Calculated properties

We ran MACE-MPA-0+D3(BJ) (machine-learned potential) on BaCaTi2O6 in Imm2 and found that its formation enthalpy is -3.31 eV per atom.
We ran PBE on AlGaIn2As4 in Pm, no. 6 and found that its formation enthalpy is -0.31 eV per atom.
We ran GFN1-xTB (tight binding) on CuPt-ordered In2PAs ((0001) biaxial strain, ε = +2%) (remark: without LO-TO splitting) and found that its maximum zone-center phonon frequency (no LO-TO splitting) is 318 cm⁻¹.
When Pt2SSe3 in Pm, no. 6 is calculated with GFN1-xTB (tight binding) (remark: doubtful: it relaxed to a cell whose proportions differ from the given one's by over 8%), the DOS within ~0.4 eV of E_F is 0.143 states/eV per atom and the relative energy vs. P21/m ordering is 3.232 meV/atom.
When V4C3Si in P63/mmc, no. 194 is calculated with r²SCAN, the formation enthalpy is -0.61 eV per atom.
When InCu2Ag3 in P-6m2, no. 187 ((0001) plane strained biaxially by +3%, remaining dimensions unchanged) is calculated with PBE (remark: doubtful), the DOS within ~0.2 eV of E_F is 0.282 states/eV per atom and the ΔE vs. the undeformed cell is 16.11 meV/atom.
We ran PBEsol on VTiHfN3 in P3m1, no. 156 (remark: doubtful: it includes the strain energy of another functional's geometry) and found that its formation enthalpy is -1.87 eV per atom.
We ran PBE on ZnMgSSe in P3m1, no. 156 and found that its formation enthalpy is -1.01 eV per atom.
We ran PBEsol on Sn8PdPt in C222, no. 21 (-1% [100] uniaxial strain) and found that its DOS within ~0.2 eV of E_F is 0.344 states/eV per atom, its ΔE vs. the undeformed cell is 0.825 meV/atom and its applied uniaxial stress (σ > 0 for tension) is -1.031 GPa.
We ran PBE on an atomically thin sheet of SnS2 (+0.75% in-plane biaxial strain) (remark: without LO-TO splitting) and found that its maximum zone-center phonon frequency (no LO-TO splitting) is 340 cm⁻¹.
We ran HSE06@PBE on Zn3S2Se in P3m1, no. 156 ((0001) biaxial strain, ε = +3.6%) and found that its calculated bandgap is 2.46 eV.
When FeNaKF4 in Amm2, no. 38 is calculated with PW91, the largest atomic spin magnetic moment is 3.546 Bohr magnetons.
When TaMnSe2Te2 in P-6m2, no. 187 is calculated with rVV10 (remark: not the ground state), the DOS within ~0.2 eV of E_F is 0.704 states/eV per atom, the degree of spin polarisation around E_F is -16.46 % and the largest atomic spin magnetic moment is 2.806 Bohr magnetons.
When ilmenite-type ZnSiO3 in R-3 (+1.5% uniaxial strain along [1-100]) is calculated with PBE, the calculated bandgap is 3.50 eV.
We ran MACE-MPA-0 (machine-learned potential) on Nb3Hf3Si2 in R32, no. 155 and found that its stiffness matrix element C44 is 83.21 GPa.
When B2 AlRu is calculated with PBE, the crystallographic density D_x is 7.846 g cm⁻³, the average nearest-neighbor distance is 2.601 angstrom, the lattice constant a is 3.004 angstrom and the Al-site bond length averaged over the 8 nearest neighbours is 2.601 angstrom. When it is measured, the density is 7.87 g/cm³ (CsCl type (B2), theoretical density) and a = 2.992 Å (diffraction).
We ran PET-OMAD-S (machine-learned potential) on GaInSTe in Pmn21, no. 31 and found that its average volume per atom is 25.3 A^3/atom.
We ran PBE on CdP in Pbca, no. 61 (lattice parameters set to CdAs values) and found that its average nearest-neighbor distance is 2.463 angstrom and its P-site bond length averaged over the 5 nearest neighbours is 2.704 angstrom.
We ran GFN1-xTB (tight binding) on ZnLiC12 in P6/mmm, no. 191 and found that its softest optical mode frequency at q = 0 (negative if unstable) is 25.50 cm⁻¹.
When Zn3BeS4 in P3m1, no. 156 is calculated with PBE, the incompressibility is 81 GPa.
We ran PBE on Nb2LiKO6 in R3m, no. 160 ((0001) biaxial strain, ε = +0.8%) and found that its ΔE vs. the undeformed cell is 0.835 meV/atom and its mean in-plane stress (negative in compression) is 0.942 GPa.
When SnPbO2 in P4mm, no. 99 is calculated with PBE+D3, the directionally averaged hole effective mass (harmonic mean) is 2.037 m_e.
When LuSbAs in C2, no. 5 (+3% [010] uniaxial strain) is calculated with PBEsol, the average volume per atom is 23.3 A^3/atom.
When an atomically thin sheet of BiSbSeTe2 is calculated with PBE0@PBE, the calculated minimum direct energy gap is 1.969 eV.